Computed values

* Ra2CdNpO6 (Fm-3m): r2SCAN meta-GGA volume 16.4 Å³/atom
* In2WO6 (P2_12_12_1): r2SCAN meta-GGA volume 12.3 Å³/atom
* Nd5Bi3 (P6_3/mcm): r2SCAN+rVV10 volume 31.6 Å³/atom
* C14H19IN2 (P-1): r2SCAN+rVV10 volume 9.5 Å³/atom
* BaPt3Ge3 (Pm-3n): r2SCAN meta-GGA volume 23.2 Å³/atom
* Bi3OsO8 (P-1): r2SCAN meta-GGA volume 13.7 Å³/atom
* CsHfCl5 (Immm): r2SCAN+rVV10 volume 30.2 Å³/atom
* Ni25Ge9 (P-3): r2SCAN meta-GGA volume 11.3 Å³/atom
* HoAuAl (Pnma): r2SCAN meta-GGA volume 20.4 Å³/atom
* C18H22N4O4 (P-1): r2SCAN+rVV10 volume 8.6 Å³/atom [lab value: volume 9.19 Å³/atom (120 K, diffraction)]
* La3Al2 (Immm): r2SCAN meta-GGA volume 29.3 Å³/atom
* Zr6NbIn (Pm-3): r2SCAN meta-GGA volume 22.2 Å³/atom
* Ca5Cu2In (I4/mcm): r2SCAN meta-GGA volume 28.7 Å³/atom
* Ni2Pd8Al (C2/m): r2SCAN meta-GGA volume 14.2 Å³/atom
* URuS3 (Pnma): r2SCAN meta-GGA volume 18.3 Å³/atom
* NbCrB (Pnma): r2SCAN meta-GGA volume 11.4 Å³/atom